compound & space group & system & theory & remark & result & measured \\
\hline
Ni$_2$PtFe & Pmma & - & r2SCAN+rVV10 & - & density of states within about 0.2 eV of the Fermi energy 0.563 states/eV per atom; spin polarization near the Fermi level -55.20 %; maximum spin magnetic moment on a single atom 3.289 Bohr magnetons & - \\
Ag (silver) & Im$\bar{3}$m & - & rev-vdW-DF2 & - & density of states within about 0.2 eV of the Fermi energy 0.282 states/eV per atom; average v$_F$ 13.81 10⁵ m/s; elastic constant C$_{11}$ 95.52 GPa; elastic constant C$_{12}$ 105.3 GPa; elastic constant C$_{44}$ 60.78 GPa & - \\
NbZrSr$_2$O$_6$ & P4/mmm & at p = 16 GPa & DFT (r2SCAN) & - & density of states within about 0.2 eV of the Fermi energy 0.200 states/eV per atom & - \\
Zr$_5$C$_2$N$_3$ & C2/m & [010], [100] shear strain component = +1.8% & DFT-PBE & - & density of states within about 0.2 eV of the Fermi energy 0.253 states/eV per atom; strain-induced change in total energy 2.362 meV per atom; σ$_{shear}$ 3.358 GPa & - \\
Bi$_2$Sn$_2$Ni$_3$ & Cm & uniaxial strain ε = +2% along [100] & DFT-PBEsol & - & density of states within about 0.2 eV of the Fermi energy 0.453 states/eV per atom; strain-induced change in total energy 2.732 meV per atom; uniaxial stress (+ tensile, − compressive) 2.297 GPa & - \\
AgNbZrLi & Pmm2 & - & DFT-PBE & - & density of states within about 0.2 eV of the Fermi energy 0.949 states/eV per atom; shear modulus (VRH average) 20.48 GPa; Young's modulus (Voigt–Reuss–Hill average) 56.97 GPa & - \\
CaRe2PAs & P3m1 & at 4 GPa & DFT (r2SCAN) & - & density of states within about 0.2 eV of the Fermi energy 0.442 states/eV per atom & - \\
beta-cobalt & - & - & DFT (r2SCAN) & - & density of states within about 0.2 eV of the Fermi energy 0.659 states/eV per atom; average v$_F$ 5.423 10⁵ m/s; spin polarization near the Fermi level -60.55 %; shear modulus (VRH average) 106.7 GPa; Young's modulus (Voigt–Reuss–Hill average) 274.0 GPa; elastic constant C$_{11}$ 286.1 GPa & Young's modulus = 199.7 GPa (β (fcc), 298 K), C11 = 225 GPa (298 K); Co (P63/mmc): shear modulus = 80 GPa (298 K) \\
NiAs-type palladium antimonide & - & (10$\bar{1}$0) in-plane biaxial strain of +1.5% & revTPSS & - & density of states within about 0.2 eV of the Fermi energy 0.453 states/eV per atom; strain-induced change in total energy 3.367 meV per atom; half-trace of the in-plane stress tensor (compression negative) 1.690 GPa & - \\
A15 Mo$_3$Ge & - & - & DFT-PBEsol & - & density of states within about 0.2 eV of the Fermi energy 0.530 states/eV per atom & - \\
MnMoP$_2$ & P$\bar{3}$m1 & in the CrMnP$_2$ lattice & DFT-PBEsol & - & density of states within about 0.2 eV of the Fermi energy 0.450 states/eV per atom; average v$_F$ 3.930 10⁵ m/s; spin polarization near the Fermi level -5.89 %; maximum spin magnetic moment on a single atom 1.286 Bohr magnetons & - \\
NiAg2Al3 & P4/mmm & +1.5% biaxial strain in the (001) plane & DFT-PBEsol & - & density of states within about 0.2 eV of the Fermi energy 0.219 states/eV per atom; strain-induced change in total energy 1.994 meV per atom; half-trace of the in-plane stress tensor (compression negative) 1.450 GPa & - \\
SnH & P4$_2$/mmc & - & DFT (r2SCAN) & doubtful: it relaxed to a cell whose proportions differ from the given one's by over 8% & density of states within about 0.2 eV of the Fermi energy 0.304 states/eV per atom; average v$_F$ 11.04 10⁵ m/s & - \\
Ni3Ag3Sn2 & Pmm2 & -0.5% biaxial strain in the (010) plane & DFT-PBEsol & - & density of states within about 0.2 eV of the Fermi energy 0.596 states/eV per atom; strain-induced change in total energy 0.368 meV per atom; half-trace of the in-plane stress tensor (compression negative) -0.773 GPa & - \\
NiTiGe$_2$ & Pmn2$_1$ & - & DFT-PBEsol & - & density of states within about 0.2 eV of the Fermi energy 0.418 states/eV per atom & - \\
SnHfSe$_2$Te$_2$ & - & two-dimensional structure, +4.8% equibiaxial in-plane strain & DFT-PBEsol & doubtful & density of states within about 0.2 eV of the Fermi energy 0.360 states/eV per atom & - \\